Calculated properties

In the lab, GeO2 (P42/mnm) shows a volume of 9.20 Å³/atom (diffraction). According to GGA-PBE, β-quartz GeO2 [P6222] has a volume of 16.9 Å3/atom.